When Sr2SeF2 (space group I4/mmm) is calculated with PET-MAD-S 1.6+D3(BJ) (machine-learned potential) (remark: without LO-TO splitting), the top zone-centre optical mode is 330 cm^-1.

We ran r2SCAN on TaNbCo3Cu (space group R3m, #160) (+1.5% biaxial strain in the (0001) plane) and found that its electronic DOS in a window of about ±0.2 eV centered on the Fermi energy is 1.030 states/eV per atom, its strain energy Es is 7.634 meV atom⁻¹ and its average in-plane normal stress (+ tensile, − compressive) is 6.349 GPa.

When Sc2Ni2Sn (space group Cmmm, #65) is calculated with HSE06, the wavenumber of the lowest-lying optical phonon at the Brillouin zone centre (negative if imaginary) is 100.8 cm^-1.

When BaCaAuGa (space group R3m) (on the lattice of BaCaIrGa) is calculated with TM, the calculated bandgap energy is 0.0 eV.

When NiAu2CuSn2 (space group Immm, #71) (+0.75% uniaxial strain along [001]) is calculated with PET-OMat-S (machine-learned potential) (remark: without LO-TO splitting), the top zone-centre optical mode is 178 cm^-1.

When TiW5Al2C4 (space group P3m1, #156) is calculated with PET-OMAD-S (machine-learned potential), the wavenumber of the lowest-lying optical phonon at the Brillouin zone centre (negative if imaginary) is 43.61 cm^-1.

We ran r2SCAN on LaInO3 (space group R-3c, #167) and found that its cell volume per atom is 14 Å³ per atom. In experiments on LaInO3 (Pnma), the volume is 13.97 Å³/atom (295 K, diffraction).

We ran r2SCAN on BaVN3 (space group Cmcm, #63) (at 16 GPa) and found that its distance from barium to the furthest atom in its first coordination sphere is 2.911 Å and its (V − V0)/V0 is -12.27 %.